CO2 (space group P42/mnm), at 6 GPa
functional: LC-ωPBE
calculated minimum direct band gap: 15.21 eV

WMo6 (space group C2/m), +0.8% biaxial strain in the (001) plane
functional: PBEsol
DOS within ~0.2 eV of E$_F$: 0.627 states/eV per atom
energy relative to the unstrained structure: 2.448 meV/atom
mean in-plane stress σ$_∥$ (positive = tensile): 3.439 GPa

orthorhombic Gd2 Ge1 Ni8 Pb1 (space group #71)
functional: PBEsol
E$_f$: -0.37 eV/atom

SrO (space group P63/mmc), -2% biaxial strain in the (11-20) plane
functional: PET-OMat-S+D3(BJ) (machine-learned potential)
energy relative to the unstrained structure: 8.262 meV/atom
mean in-plane stress σ$_∥$ (positive = tensile): -3.864 GPa

ScAgV2O7 (space group C2), -0.8% uniaxial strain along [100]
functional: PET-OMat-S (machine-learned potential)
mean atomic volume: 14.3 A^3/atom

MgIrNiGa (space group F-43m)
functional: vdW-DF-C09
bulk modulus B: 172 GPa

orthorhombic phosphorus oxybromide (space group #31), fixed POCl$_3$ cell
functional: r2SCAN+D3(BJ)
remark: doubtful
electron effective mass m*: 1.82 m0

C9H5N (space group P-1), +3% biaxial strain in the (010) plane, other dimensions held
functional: optB88-vdW
calculated minimum direct band gap: 2.980 eV

trigonal ordered Sn$_{0.5}$Ge$_{0.5}$S$_{0.5}$Se$_{1.5}$ (space group #156), +1.6% (0001) biaxial strain
functional: BEEF-vdW
remark: doubtful: the gap is so narrow that the bands may be crossed or inverted
calculated minimum direct band gap: 0.237 eV

trigonal RhC$_6$N$_6$H$_3$ (space group #162), +2.4% (0001) biaxial strain
functional: PET-OMat-S (machine-learned potential)
energy relative to the unstrained structure: 0.988 meV/atom
mean in-plane stress σ$_∥$ (positive = tensile): 0.470 GPa

cubic Co7 Mn1 (space group #225)
functional: PBEsol
length of lattice vector a: 6.925 Å
D$_{calc}$: 9.352 g/cm3
average nearest-neighbor distance ⟨d$_{NN}$⟩: 2.448 Å
shortest bond length from Mn to its first coordination sphere: 2.448 Å
maximum first-shell Mn–neighbour separation r$_{max}$: 2.448 Å

tetragonal ordered Mg$_{0.5}$Cd$_{0.5}$Te (space group #123)
functional: HISS
DOS within ~0.2 eV of E$_F$: 0.189 states/eV per atom
average v$_F$: 3.469 10⁵ m/s
modulus of rigidity (Hill average): 29.62 GPa
modulus of elasticity (Hill average): 75.21 GPa
single-crystal elastic constant C11: 93.08 GPa
single-crystal elastic constant C12: 34.84 GPa

trigonal C5 Mo1 Si2 Ta2 (space group #156), P3m1 atomic arrangement with 43% mixed pairs
functional: HSE06
DOS within ~0.4 eV of E$_F$: 0.328 states/eV per atom

WCo3 (space group P-6m2)
functional: PBEsol
mean atomic volume: 11.9 A^3/atom
measured: WCo3 (P63/mmc): volume = 11.69 Å³/atom (diffraction)

tetragonal Ag1 Cu1 Hg1 S4 Sn1 (space group #82)
functional: r2SCAN
length of lattice vector a: 5.738 Å
lattice constant c: 11.14 Å
D$_{calc}$: 5.604 g/cm3
average nearest-neighbor distance ⟨d$_{NN}$⟩: 2.378 Å

tetragonal ordered CdS$_{0.375}$Se$_{0.5}$Te$_{0.125}$ (space group #123)
functional: LDA
mean atomic volume: 21.2 A^3/atom